formula; symmetry; case; method; remark; volume per atom [Å³/atom]; experiment
monoclinic YLuTa2O8; #3; -2.4% isotropic strain within the (010) plane; PBEsol; -; 12; -
shandite (Ni3Pb2S2); -; -; SevenNet-0 (machine-learned potential); -; 18; volume 17.51 Å³/atom (diffraction)
PtIn2; Fm-3m; -; PBE; -; 23; volume 21.48 Å³/atom (diffraction)
hexagonal Re2N; #194; -; PET-MAD-S 1.6 (machine-learned potential); -; 11; -
orthorhombic Nb6SiC2N3; #38; uniaxially strained by +1.6% along [001]; PBE; -; 12; -
InPt; Pm-3m; -; PBEsol; -; 17; -
monoclinic LiCoF4; #14; uniaxially strained by -1% along [100]; MACE-MPA-0 (machine-learned potential); not the ground state; 12; unstrained LiCoF4 (P21/c): volume 10.61 Å³/atom (diffraction)
hexagonal CdGeTeSe; #187; -; rev-vdW-DF2; -; 35; -
monoclinic AlSbP2F2; #10; -; PET-MAD-S 1.6 (machine-learned potential); -; 19; -
GeBiSbTe4; R3m; -; PBEsol; -; 30; -
rhombohedral ordered ZnSn0.5Ge0.5O3; #146; -; rigid-ion Morse (force field); -; 10; -
monoclinic Ga4Sb3Bi; #8; Cm-ordered, unlike-pair fraction 46%; PBEsol; -; 29; -